DFT results

InSc6N7 [R-3m] ((0001) plane strained biaxially by -1%) was studied in SevenNet-0 (machine-learned potential), where its volume equals 11.5 Å³/atom.
SrTi2SnO6 [P4/mmm] (at 1.5 GPa) was studied in PET-OMat-S (machine-learned potential), where its volume equals 12.2 Å³/atom.
hexagonal iron selenide [P63/mmc] was studied in GGA-PBE, where its volume equals 16.0 Å³/atom. Experimentally, FeSe (P63/mmc) has a volume of 17.06 Å³/atom (diffraction).
Within MACE-MPA-0 (machine-learned potential), ZnMgSiO4 [I212121] (uniaxial strain ε = +1.5% along [010]) is found to have a volume of 11.8 Å³/atom.